{"compound": "SrNi3O4", "space_group": "Cmmm", "method": "r2SCAN+rVV10", "mean density of states in a window of roughly ±0.2 eV centred on E_F [states/eV per atom]": 0.442, "spin polarization around the Fermi energy [%]": -99.21, "largest local spin magnetic moment μ_spin [μ_B]": 1.198}
{"compound": "Bi2Te3", "space_group": "C2", "method": "GFN1-xTB (tight binding)", "cell volume per atom [Å³ per atom]": 30.5, "measured": "Bi2Te3 (R-3m): volume = 33.95 Å³/atom (diffraction)"}
{"compound": "Fe8RuNi", "space_group": "P3m1", "method": "PET-OMat-S (machine-learned potential)", "elastic tensor component C44 [GPa]": 105.8, "Poisson's ratio from the Hill-averaged bulk and shear moduli": 0.173, "v_L (polycrystal) [km/s]": 5.746, "polycrystalline shear wave velocity [km/s]": 3.613, "Debye temperature Θ_D from the average sound velocity [K]": 535.9}
{"compound": "LaAgTiO4", "space_group": "P4/nmm", "system": "at 9 GPa", "method": "vdW-DF-C09", "calculated direct gap E_g,dir [eV]": 2.500}